cubic Ni7Mo [Fm-3m]
functional: MACE-MPA-0 (machine-learned potential)
shear modulus (Hill average): 88.55 GPa
Young's modulus (Hill average): 234.3 GPa
elastic constant C11: 291.9 GPa
elastic constant C12: 185.0 GPa
elastic constant C44: 124.2 GPa
Poisson's ratio (Hill average): 0.323

hexagonal SnInCu6 [P-6m2]
functional: PBEsol
density of states within about 0.2 eV of the Fermi level: 0.308 states/eV per atom
shear modulus (Hill average): 42.57 GPa
Young's modulus (Hill average): 114.9 GPa
elastic constant C11: 161.9 GPa
elastic constant C12: 98.76 GPa
elastic constant C13: 104.8 GPa

Sn3Ti2Se7Te3 [P3m1]
functional: r²SCAN+rVV10
density of states within about 0.4 eV of the Fermi level: 0.324 states/eV per atom

MgZnSeTe [R3m]
functional: vdW-DF3-opt1
remark: without LO-TO splitting
top optical phonon: 308 cm-1

hexagonal AuHfB4 [P6/mmm]
functional: mBEEF
density of states within about 0.2 eV of the Fermi level: 0.306 states/eV per atom

tetragonal IrCr5 [P4/mmm]
functional: r2SCAN
remark: doubtful
density: 9.460 g/cm³
mean distance to the nearest neighbour: 2.558 Å
lattice constant a: 2.961 Å
lattice constant c: 9.054 Å
mean distance from the Cr site to its 12 nearest neighbours: 2.696 Å

orthorhombic Al3InP3Sb [Pmm2]
functional: MS2
volume: 23.7 Å³/atom

orthorhombic Nb3ZrSi2 [Fmm2]
functional: SCAN
density of states within about 0.2 eV of the Fermi level: 0.632 states/eV per atom

monoclinic Fe10Mg2As3P [C2]
functional: MACE-MPA-0 (machine-learned potential)
remark: doubtful: it relaxed to a cell whose proportions differ from the given one's by over 8%
bulk modulus: 100 GPa

hexagonal AlB2 [P6/mmm], under uniaxial strain of +3% in the [11-20] direction
functional: PBEsol
density of states within about 0.2 eV of the Fermi level: 0.124 states/eV per atom
energy relative to the unstrained cell: 12.70 meV/atom
uniaxial stress, positive in tension: 15.76 GPa

tetragonal Ir2ZrSiGe [I4mm], under uniaxial strain of -1.5% in the [001] direction
functional: SOGGA11
density of states within about 0.4 eV of the Fermi level: 0.378 states/eV per atom
energy relative to the unstrained cell: 3.137 meV/atom
uniaxial stress, positive in tension: -3.928 GPa

rhombohedral RuY [R-3m]
functional: r2SCAN
density of states within about 0.2 eV of the Fermi level: 0.708 states/eV per atom
mean Fermi velocity: 5.489 10⁵ m/s
shear modulus (Hill average): 25.27 GPa
Young's modulus (Hill average): 69.96 GPa
energy relative to the CsCl type structure: 369.1 meV/atom
Poisson's ratio (Hill average): 0.384

monoclinic CuAg2NiO4 [P2/m]
functional: r2SCAN
remark: doubtful
density of states within about 0.2 eV of the Fermi level: 0.283 states/eV per atom
spin polarisation near the Fermi level: 6.78 %

orthorhombic Al4Pt4Eu3 [Cmcm]
functional: PBE+U
energy of formation: -0.91 eV/atom

orthorhombic CH3Cl3Sn [Pnma], [001]–[010] shear strain: +1.2%
functional: HSE06+D3(BJ)
computed smallest direct gap: 5.114 eV
hole mass (harmonic mean over directions): 1.346 m_e

monoclinic HgLi2SiSSe3 [Cm]
functional: PET-MAD-S 1.6 (machine-learned potential)
lowest optical phonon at the zone centre (negative if imaginary): 44.34 cm⁻¹

La3Pt7Pd2 [R-3m]
functional: r2SCAN
remark: doubtful
lattice constant c: 27.02 Å

trigonal CV2 [P-3m1]
functional: AM05
volume: 10.6 Å³/atom
experiment: CV2 (Pbcn): volume = 10.99 Å³/atom (diffraction)

orthorhombic PbBF5 [Pmn2_1]
functional: rSCAN
remark: doubtful: it includes the strain energy of another functional's geometry
energy of formation: -2.90 eV/atom

15R-ZnS
functional: LAK
remark: doubtful: it includes the strain energy of another functional's geometry
energy of formation: -1.12 eV/atom
experiment: ZnS (zinc blende, F-43m): formation enthalpy = -203 kJ/mol (298 K)

Cs2LiMnH6 [P-3m1]
functional: PET-OMat-S (machine-learned potential)
lowest optical phonon at the zone centre (negative if imaginary): 45.88 cm⁻¹

tetragonal CO2 [P4_2/mnm], pressurized to 2 GPa
functional: LAK
median energy of the optical transitions: 10.23 eV

monoclinic Mo2Br7Cl [Cm]
functional: r²SCAN+rVV10
volume: 26.7 Å³/atom

Hf3Sn [Pm-3n]
functional: rSCAN
volume: 21.6 Å³/atom